Computed values

orthorhombic VO (vanadium(II) oxide) (Pmmn, no. 59); HSE06 hybrid DFT; calculated least direct gap 3.63 eV
orthorhombic InTiF₅ (Immm, no. 71); GW (G0W0 from r2SCAN); calculated least direct gap 4.87 eV; quasiparticle weight at valence top 0.79; quasiparticle weight at conduction bottom 0.70; calculated band gap with spin-orbit coupling 4.37 eV; calculated least direct gap with spin-orbit coupling 4.87 eV
monoclinic CsBaVS₄ (P2₁/m, no. 11); HSE06 hybrid DFT; calculated least direct gap 2.60 eV; calculated band gap with spin-orbit coupling 2.48 eV
rhombohedral Na₃Cr₃NbS₈ (R3̄m, no. 166); HSE06 hybrid DFT; calculated least direct gap 1.26 eV
orthorhombic Nd₃AlS₆ (Cmc2₁, no. 36); HSE06 hybrid DFT (remark: 4f levels left out); calculated least direct gap 2.96 eV
cubic KTaBr₆ (F4̄3m, no. 216); HSE06 hybrid DFT; calculated least direct gap 2.73 eV; calculated band gap with spin-orbit coupling 2.54 eV; calculated least direct gap with spin-orbit coupling 2.54 eV
Pb4PoS3 (Amm2); r2SCAN+rVV10; calculated least direct gap 0.58 eV; calculated band gap with spin-orbit coupling 0.00 eV
triclinic AgMoF₆ (P1̄, no. 2); r2SCAN+U; calculated least direct gap 1.23 eV
orthorhombic Rb₂SnBr₃Cl (Immm, no. 71); HSE06 hybrid DFT; calculated least direct gap 1.58 eV; calculated band gap with spin-orbit coupling 1.45 eV; calculated least direct gap with spin-orbit coupling 1.45 eV
KLiMnBr6 (P312); HSE06 hybrid DFT; calculated least direct gap 1.43 eV
rhombohedral Rb₄PbBr₆ (R3̄c, no. 167); HSE06 hybrid DFT; calculated least direct gap 4.85 eV; calculated band gap with spin-orbit coupling 3.89 eV; calculated least direct gap with spin-orbit coupling 3.93 eV
NaCl-type caesium iodide; GW (G0W0 from r2SCAN); calculated least direct gap 6.51 eV; quasiparticle weight at valence top 0.81; quasiparticle weight at conduction bottom 0.86; calculated band gap with spin-orbit coupling 6.20 eV; calculated least direct gap with spin-orbit coupling 6.20 eV [lab value: CsI (Pm-3m): band gap 6.2 eV; CsI (phase not stated): band gap 6.2 eV (Tl-activated, approximate)]